First-principles data

Q: What does OFR2 give for intermetallic Ag₂Sn (space group I4/mmm)?
A: The calculated electronic band gap is 0.0 eV.

Q: What does HSE06 hybrid DFT give for Ti3Pt3Ge2Si (space group Imm2)?
A: The calculated electronic band gap is 1.7 eV.

Q: What does PBEsol+DMFT give for the manganese cobalt gallium carbide Mn₂Co₄Ga₂C (space group I4/mmm)?
A: The calculated electronic band gap is 0.0 eV.

Q: What does HSE12+SOC give for the (010) surface of SrHOI (space group Pnma) (8.4 Å film)?
A: The calculated electronic band gap is 4.6 eV.

Task: estimate the DFT-LDA result for the (11-20) facet of kotulskite (PdTe) (space group P6₃/mmc) (slab thickness = 12.5 Å).
Answer: calculated electronic band gap 0.0 eV
When bulk PdTe (P63/mmc) is measured, the band gap is 0 eV (a metal, no gap).

Q: What does r²SCAN+rVV10 give for the intermetallic Mn₂Pd₆Ag (001) surface (space group C2/m) (slab thickness = 7.8 Å) (remark: not the ground state)?
A: The calculated electronic band gap is 0.0 eV.

Task: estimate the HISS result for the silver cadmium gallium selenide AgCd₂GaSe₄ (space group I-42m).
Answer: calculated electronic band gap 1.8 eV
As measured, AgCd2GaSe4 (phase not stated) has a band gap of 1.74 eV (77 K, approximate value).

Task: estimate the HSE06 hybrid DFT result for the ordered AlP₀.₈Sb₀.₂ (100) surface (space group I-4) (slab thickness = 13.3 Å).
Answer: calculated electronic band gap 1.1 eV